Y2Co5P2 [P4/mmm] / r2SCAN+rVV10 / V/N: 14 A^3/atom
RuCuAl4 [C2/m] / PET-OMat-S (machine-learned potential) (remark: doubtful: it relaxed to a cell whose proportions differ from the given one's by over 8%) / bulk modulus: 121 GPa
CuAg5 [Cmmm], +1.5% biaxial strain parallel to (001) / DFT (PBEsol) (remark: doubtful: the k-mesh, or the interpolation on it, may be too coarse) / average DOS within approximately ±0.2 eV of the Fermi level: 0.277 states/eV per atom
CsRbOsO4 [C2] / DFT (PBEsol) / formation enthalpy: -1.4 eV/atom
BaNi2Si [R3m] / hybrid DFT (HSE06) / V/N: 20 A^3/atom
beta-Li3TaO4 [C2/c], -3% uniaxial strain along [100] / HSE12 / computed minimum direct band gap: 6.782 eV; vs measured: unstrained Li3TaO4 (C2/c): smallest direct gap = 4.85 eV (diffuse reflectance)
Sr4Mg4SnPb3 [Pm] / DFT (PBEsol) / V/N: 30 A^3/atom
LaOs2Hg2C [P4/mmm] / PET-OMAD-S (machine-learned potential) / lowest optical phonon frequency at Γ (imaginary shown as negative): -65.40 cm-1